ZrNbSe$_{4}$ (I$\bar{4}$m2) (-1% uniaxial strain along [001]) was studied in GGA-PBEsol, where its volume equals 22.5 Å³/atom.
Al$_{3}$InS$_{4}$Se$_{2}$ (Cm) was studied in r2SCAN meta-GGA, where its electron effective mass equals 0.36 m_e.
Within MS0, MgScAlHfN$_{4}$ (P2/m) is found to have a mixing energy relative to MgSc$_{2}$HfN$_{4}$ and MgAl$_{2}$HfN$_{4}$ in the P2/m structure of 73.11 meV per atom.
LaGa$_{2}$ (P6/mmm) was studied in vdW-DF2, where its electronic density of states near the Fermi level (within about 0.2 eV) equals 0.566 states/eV per atom and its mean magnitude of the group velocity on the Fermi surface equals 4.467 10⁵ m/s.
AlB$_{3}$N$_{4}$ (Cm) (+1.6% uniaxial strain along [100], other dimensions held) was studied in r2SCAN+rVV10, where its strain-induced change in total energy equals 1.192 meV per atom and its uniaxial stress (tension positive) equals 3.267 GPa.
HfZr$_{4}$ (Immm) (+2% biaxial strain in the (010) plane) was studied in r2SCAN meta-GGA (remark: without LO-TO splitting), where its highest-frequency Γ mode without LO–TO splitting equals 164 1/cm.
Hf$_{2}$Ge (I4/mcm) (+1% uniaxial strain along [110]) was studied in r2SCAN meta-GGA, where its cell parameter a equals 6.631 Å, its unit-cell edge length c equals 5.267 Å, its ρ$_{calc}$ equals 12.32 g/cc, its mean nearest-neighbor separation equals 2.766 Å, its distance from hafnium to the closest atom in its first coordination shell equals 2.824 Å and its distance from hafnium to the furthest atom in its first coordination sphere equals 3.571 Å. In experiments on unstrained Hf2Ge (CuAl2 type, I4/mcm), a = 6.58, c = 5.37 Å.
Within GGA-PBEsol, calcite (CaCO$_{3}$) (+1.5% biaxial strain in the (10-10) plane) is found to have a volume of 12.4 Å³/atom. As measured, unstrained CaCO3 (R-3c) has a volume of 12.27 Å³/atom (diffraction).
Nb$_{3}$In (Cmcm) was studied in HSE06 hybrid DFT, where its electronic density of states near the Fermi level (within about 0.2 eV) equals 0.474 states/eV per atom.
Within PET-MAD-S 1.6 (machine-learned potential), ScZr2N3 (P-3m1) (remark: without LO-TO splitting) is found to have a highest-frequency Γ mode without LO–TO splitting of 538 1/cm.
TiSn3Se8 (P2/m) was studied in r2SCAN+D3(BJ), where its minimum optical phonon frequency ω$_{min}$ at the Γ point (imaginary modes negative) equals -87.92 1/cm.
ZrTi$_{2}$PdO (I4/mcm) was studied in SevenNet-l3i5 (machine-learned potential), where its E$_{form}$ equals -1.33 eV/atom.
Within HISS, Al$_{2}$Ga$_{2}$P$_{2}$AsSb (Pmm2) is found to have a bulk modulus B$_{0}$ of 81 GPa.
Within WC, InGa$_{2}$AsBi$_{2}$ (I$\bar{4}$m2) (on the lattice of InGa2AsSb2) is found to have an electronic density of states near the Fermi level (within about 0.2 eV) of 0.093 states/eV per atom.
InAl2N3 (P3m1) (+3% uniaxial strain along [0001]) was studied in PBEsol on HSE06 bands+SOC, where its μ$_{n}$ (directional avg., T = 300 K) equals 882.8 cm² V⁻¹ s⁻¹, its electron mobility μ$_{e}$ in the loading direction at T = 300 K equals 1094 cm² V⁻¹ s⁻¹, its electron mobility μ$_{e}$ at 300 K averaged over directions normal to the stress axis equals 777.2 cm² V⁻¹ s⁻¹, its direction-averaged hole drift mobility at 300 K equals 23.93 cm² V⁻¹ s⁻¹, its longitudinal hole mobility μ$_{h}$ (along the stress, T = 300 K) equals 0.295 cm² V⁻¹ s⁻¹ and its average hole mobility perpendicular to the stress at 300 K equals 35.76 cm² V⁻¹ s⁻¹.
Ru$_{2}$TiMoSi$_{4}$ (Pm) was studied in GGA-PBEsol, where its minimum optical phonon frequency ω$_{min}$ at the Γ point (imaginary modes negative) equals 124.5 1/cm.
Within rVV10, TiSTe (P$\bar{3}$m1) (-4.5% biaxial strain in the (0001) plane, other dimensions held) is found to have a minimum optical phonon frequency ω$_{min}$ at the Γ point (imaginary modes negative) of 39.56 1/cm.
SrHg$_{2}$In$_{2}$ (I4/mmm) was studied in MACE-MPA-0 (machine-learned potential) (remark: without LO-TO splitting), where its highest-frequency Γ mode without LO–TO splitting equals 113 1/cm.
Within GGA-PBEsol, Ga$_{2}$AsSb (I$\bar{4}$2d) is found to have a volume of 25.4 Å³/atom.
Within EAM (force field), WPt$_{5}$ (P$\bar{6}$2m) is found to have a minimum optical phonon frequency ω$_{min}$ at the Γ point (imaginary modes negative) of 51.71 1/cm.
Within MACE-MPA-0 (machine-learned potential), TaIrPtNi (Pmmm) is found to have an E$_{form}$ of -0.56 eV/atom.
LaAgSeS (P3m1) was studied in HSE06 hybrid DFT, where its ρ$_{calc}$ equals 5.407 g/cc, its mean nearest-neighbor separation equals 2.699 Å, its cell parameter a equals 4.335 Å, its unit-cell edge length c equals 20.25 Å and its mean distance d$_{avg}$ of the 6 nearest atoms from the La site equals 2.953 Å.
Li$_{2}$VI$_{3}$F (Immm) was studied in PET-OMat-S (machine-learned potential), where its volume equals 27.5 Å³/atom.
Within r2SCAN meta-GGA, LaCd3Al2 (P6/mmm) is found to have a ρ$_{0λ}$ along c of 14.36 10⁻¹⁶ Ω m².
ZnHf4InC2 (P-6m2) was studied in GGA-PBEsol, where its minimum optical phonon frequency ω$_{min}$ at the Γ point (imaginary modes negative) equals 41.27 1/cm.
Within PET-OMat-S (machine-learned potential), BaPtAs (P-6m2) is found to have a volume of 26.6 Å³/atom.
Within GAM, Hf$_{4}$PdZn (Cmmm) is found to have an E$_{form}$ of -0.28 eV/atom.
Within HISS, Sn3Ge6Si (R3m) is found to have a volume of 25.5 Å³/atom.
SrCaRhGa (R3m) was studied in r2SCAN meta-GGA, where its E$_{form}$ equals -0.53 eV/atom.
VCr3B8 (P6/mmm) was studied in PBEsol+DMFT, where its largest paramagnetic-state d-shell local moment at long times equals 0.970 Bohr magnetons, its largest unscreened (instantaneous) d-shell local moment equals 2.110 Bohr magnetons and its quasiparticle mass renormalization equals 2.242.
Ru$_{2}$NiGa (P4/mmm) was studied in r2SCAN meta-GGA, where its electronic density of states near the Fermi level (within about 0.2 eV) equals 0.858 states/eV per atom, its mean magnitude of the group velocity on the Fermi surface equals 3.893 10⁵ m/s, its Hill shear modulus equals 116.6 GPa, its VRH Young's modulus equals 303.0 GPa, its elastic constant C$_{11}$ equals 450.1 GPa and its elastic constant C$_{12}$ equals 92.70 GPa.
Ca$_{2}$Co$_{2}$BSi (Immm) (-1% biaxial strain in the (100) plane) was studied in r2SCAN meta-GGA, where its computed E$_{g}$ equals 0.00 eV.